We ran PBE on nitrogen-site carbon (C_N) (site 4 of 6) in In₂GaAl₃N₆ [P3m1] (1 in every 18 substituted) and found that its calculated maximum bandgap in the neighbourhood of the Fermi energy is 0.888 eV and its calculated occupied-unoccupied gap is 0.000 eV.

We ran optB88-vdW on germanium-site arsenic (As_Ge) (next to 3 Ge and 1 Si) in ordered Si₀.₅Ge₀.₅ [P3m1] (1 in every 27 substituted) and found that its calculated maximum bandgap in the neighbourhood of the Fermi energy is 0.415 eV and its calculated occupied-unoccupied gap is 0.000 eV. Experimentally, Si0.5Ge0.5 (alloy, amorphous) has an optical gap of 1.43 eV (film, hydrogenated a-Si,Ge:H, about 50 at.% Ge, magnetron sputtered, Tauc plot).

When calcia [I4/mmm] (at a (001) biaxial strain of +3%) is calculated with HSE06, the calculated maximum bandgap in the neighbourhood of the Fermi energy is 5.159 eV and the calculated occupied-unoccupied gap is 5.159 eV. Experimentally, unstrained CaO (Fm-3m) has a band gap of 6.9 eV (direct, optical).

We ran r²SCAN on cubic strontium titanium oxide [Pm3̄m] and found that its calculated maximum bandgap in the neighbourhood of the Fermi energy is 2.292 eV and its calculated occupied-unoccupied gap is 2.292 eV. Experimentally, it has a band gap of 3.2 eV (powder, photoelectrochemical photocurrent spectrum).

We ran PBEsol on monoclinic zirconium oxide and found that its calculated maximum bandgap in the neighbourhood of the Fermi energy is 3.574 eV and its calculated occupied-unoccupied gap is 3.574 eV. Experiment gives it a band gap of 5.5 eV.

When Y₂TaNbO₈ [C2] is calculated with mBJ, the calculated maximum bandgap in the neighbourhood of the Fermi energy is 4.419 eV and the calculated occupied-unoccupied gap is 4.419 eV.

When Mn substituting for Cd (next to 4 S) in HgCd2S2Se [P3m1] (1 in 8) is calculated with HSE06, the calculated maximum bandgap in the neighbourhood of the Fermi energy is 0.902 eV, the calculated occupied-unoccupied gap is 0.902 eV and the max. atomic spin moment ms is 4.476 μB.

When a neutral Te vacancy (next to 3 Sb) in BiSbTe3 [R3m] (35-atom cell) is calculated with PBE+D3(BJ), the calculated maximum bandgap in the neighbourhood of the Fermi energy is 0.240 eV and the calculated occupied-unoccupied gap is 0.240 eV.

When zinc-site indium (In_Zn) (next to 1 S and 3 Se) in ordered ZnS₀.₅Se₀.₅ [P3m1] (1 in every 18 substituted) is calculated with BLYP, the calculated maximum bandgap in the neighbourhood of the Fermi energy is 1.404 eV and the calculated occupied-unoccupied gap is 0.000 eV.

We ran HSE06@PBE on GeHfO4 [P63mc] and found that its calculated maximum bandgap in the neighbourhood of the Fermi energy is 6.208 eV and its calculated occupied-unoccupied gap is 6.208 eV.

When HfZr₂S₆ [P3̄m1] is calculated with HSE06@PBE, the calculated maximum bandgap in the neighbourhood of the Fermi energy is 1.853 eV and the calculated occupied-unoccupied gap is 1.853 eV.

When indium-site lead (Pb_In) (site 3 of 3) in ScIn₃O₆ [R3] (1 in every 12 substituted) is calculated with r²SCAN, the calculated maximum bandgap in the neighbourhood of the Fermi energy is 1.611 eV and the calculated occupied-unoccupied gap is 0.143 eV.

When selenium-site antimony (Sb_Se) (next to 2 Ti and 1 Zr) in a sheet of ordered Zr₀.₅Ti₀.₅Se₂ (1 in every 24 substituted) is calculated with rev-vdW-DF2, the calculated maximum bandgap in the neighbourhood of the Fermi energy is 0.267 eV and the calculated occupied-unoccupied gap is 0.000 eV.

When Pb8SSe3Te4 [C2/m] is calculated with PBE, the calculated maximum bandgap in the neighbourhood of the Fermi energy is 0.520 eV and the calculated occupied-unoccupied gap is 0.520 eV.

We ran HSE06@PBE on Na3BN2 [P21/c] and found that its calculated maximum bandgap in the neighbourhood of the Fermi energy is 2.707 eV and its calculated occupied-unoccupied gap is 2.707 eV.

When selenium-site tellurium (Te_Se) (site 2 of 4) in RbKSe₃ [P1] (1 in every 18 substituted) is calculated with HSE06, the calculated maximum bandgap in the neighbourhood of the Fermi energy is 1.438 eV and the calculated occupied-unoccupied gap is 1.438 eV.

We ran r²SCAN on a neutral O vacancy in Sr2Ca2Sb2O [Imm2] (35-atom cell) and found that its calculated maximum bandgap in the neighbourhood of the Fermi energy is 0.756 eV and its calculated occupied-unoccupied gap is 0.352 eV.

When Sb substituting for Te in a sheet of MoTe2 (12.5% Sb) is calculated with revTPSS (remark: doubtful: the moment doesn't fit the electron count, so bands are partly filled on this k-mesh), the calculated maximum bandgap in the neighbourhood of the Fermi energy is 0.820 eV and the calculated occupied-unoccupied gap is 0.000 eV.

We ran PBE on a neutral zinc-on-magnesium antisite defect (Zn_Mg) in MgZnSi₂O₆ [R3] (40-atom supercell) and found that its calculated maximum bandgap in the neighbourhood of the Fermi energy is 4.616 eV and its calculated occupied-unoccupied gap is 4.616 eV.

We ran HSE06 on oxygen-site phosphorus (P_O) (site 1 of 9) in La₅YO₉ [Cm] (1 in every 18 substituted) and found that its calculated maximum bandgap in the neighbourhood of the Fermi energy is 2.386 eV, its calculated occupied-unoccupied gap is 1.308 eV, its total spin magnetic moment of the cell is 1 μB and its max. atomic spin moment ms is 0.480 μB.

When ordered Sc₀.₇₅In₀.₂₅N [Pm3̄m] is calculated with B3LYP+D3(BJ)-ATM, the calculated maximum bandgap in the neighbourhood of the Fermi energy is 1.759 eV and the calculated occupied-unoccupied gap is 1.759 eV.

We ran PBE+D3(BJ) on indium-site silicon (Si_In) in monoclinic indium germanate (1 in every 6 substituted) and found that its calculated maximum bandgap in the neighbourhood of the Fermi energy is 1.440 eV and its calculated occupied-unoccupied gap is 0.000 eV. Experiment gives undoped In2Ge2O7 (C2/m) a band gap of 4.43 eV.

When ordered Sn₀.₀₆₂₅Si₀.₄₃₇₅Ge₀.₅ [P1] is calculated with PBEsol, the calculated maximum bandgap in the neighbourhood of the Fermi energy is 0.249 eV and the calculated occupied-unoccupied gap is 0.249 eV.

We ran HSEsol on ScCu₂InO₄ [P3̄m1] and found that its calculated maximum bandgap in the neighbourhood of the Fermi energy is 2.198 eV and its calculated occupied-unoccupied gap is 2.198 eV.

When a neutral selenium-on-molybdenum antisite defect (Se_Mo) in WMoS₂Se₂ [P3m1] ((0001)-oriented, in-plane biaxial strain of -1.5%, supercell size 24 atoms) is calculated with HSEsol (remark: doubtful), the calculated maximum bandgap in the neighbourhood of the Fermi energy is 0.386 eV. As measured, WMoS2Se2 (alloy, P63/mmc) has an optical gap of 1.74 eV (nanostructure, UV-Vis absorbance).

When a neutral O vacancy (site 2 of 3) in Hf3TiO8 [C222] (36-atom cell) is calculated with PBE, the calculated maximum bandgap in the neighbourhood of the Fermi energy is 2.627 eV and the calculated occupied-unoccupied gap is 0.330 eV.

We ran PBE on a neutral Te-on-Se antisite in CdZnSeTe [R3m] (28-atom cell) and found that its calculated maximum bandgap in the neighbourhood of the Fermi energy is 0.705 eV and its calculated occupied-unoccupied gap is 0.705 eV.

When tin-site bismuth (Bi_Sn) in Sn₂GeSiO₈ [C2/m] (1 in every 6 substituted) is calculated with LDA (remark: doubtful: the moment doesn't fit the electron count, so bands are partly filled on this k-mesh), the calculated maximum bandgap in the neighbourhood of the Fermi energy is 1.013 eV and the calculated occupied-unoccupied gap is 0.000 eV.

When a neutral zinc vacancy (V_Zn) (site 2 of 4) in Zn₄S₂SeTe [Pm] (32-atom supercell) is calculated with PBE, the calculated maximum bandgap in the neighbourhood of the Fermi energy is 1.252 eV and the calculated occupied-unoccupied gap is 0.000 eV.

When a neutral H interstitial in β-Si3N4 [P63/m] (28-atom cell) is calculated with PBE, the calculated maximum bandgap in the neighbourhood of the Fermi energy is 4.256 eV and the calculated occupied-unoccupied gap is 0.000 eV. Measurements on undoped Si3N4 (amorphous) find a band gap of 5.0 eV (298 K).

When a neutral aluminum-on-indium antisite defect (Al_In) in ordered In₀.₅Al₁.₅O₃ [R3] (40-atom supercell) is calculated with HSE06@PBE, the calculated maximum bandgap in the neighbourhood of the Fermi energy is 5.686 eV and the calculated occupied-unoccupied gap is 5.686 eV.

We ran HSE06 on As substituting for O in a sheet of MgTiO3 (1 in 18) and found that its calculated maximum bandgap in the neighbourhood of the Fermi energy is 2.103 eV, its calculated occupied-unoccupied gap is 2.103 eV, its total spin magnetic moment of the cell is 1 μB and its max. atomic spin moment ms is 0.387 μB.